crystal & space group & case & expt. & theory & remark & result \\
\hline
Ti3Zr2N5 & I4/mmm & -1.5% (001) biaxial strain & - & PBEsol & - & relative change in the (001) interplanar spacing 0.650 % \\
As2Te3 & - & nanosheet, +1.5% uniaxial strain along the shortest lattice vector, other dimensions fixed & - & PBEsol & - & IP 4.85 eV \\
Al16Co7Zr6 & Fm-3m & uniaxial strain ε = -0.5% along [001] & - & PBEsol & - & electronic density of states near the Fermi level (within about 0.4 eV) 0.710 states/eV per atom; strain energy per atom -0.541 meV atom⁻¹; σ (uniaxial, tension positive) 0.337 GPa \\
MnCo & Pm-3m & -1.5% biaxial strain in the (111) plane & - & PBEsol & - & magnetization M 1.99 Bohr magnetons per atom \\
NiPd3 & Pm-3m & on the lattice of Al3Ni & - & SevenNet-0 (machine-learned potential) & - & longitudinal wave velocity of the polycrystalline aggregate 5.090 km s⁻¹; speed of sound (shear waves, polycrystal) 2.349 km s⁻¹; Debye temperature from elastic wave velocities 325.6 K \\
Sn3HfO8 & Pmmm & [100]–[001] shear strain: +0.75% & - & rev-vdW-DF2 & - & orientationally averaged effective hole mass (harmonic average) 1.662 m_0 \\
Sn3SiC4 & P-43m & - & - & LDA & without LO-TO splitting & maximum zone-center phonon frequency (no LO-TO splitting) 706 cm^-1 \\
GaB3N2P2 & Pmm2 & - & - & PBE+D3(BJ) & - & formation energy from the elements -0.04 eV/atom \\
SnPbGe2 & Pmm2 & -2.4% biaxial strain in the (100) plane & - & PBEsol & - & minimum optical phonon frequency ω_min at the Γ point (imaginary modes negative) 17.87 cm^-1 \\
hessite (Ag2Te) & - & [010]–[100] shear strain: +1.5% & - & r2SCAN & - & strain energy per atom 0.284 meV atom⁻¹; shear stress 0.263 GPa \\
Fe3Ni & Fm-3m & at 9 GPa & - & r2SCAN & - & magnetization M 2.26 Bohr magnetons per atom \\
CdK4As2 & R-3m & - & volume 38.42 Å³/atom (diffraction) & PET-MAD-S 1.6+D3(BJ) (machine-learned potential) & - & mean atomic volume 37.3 Å³/atom \\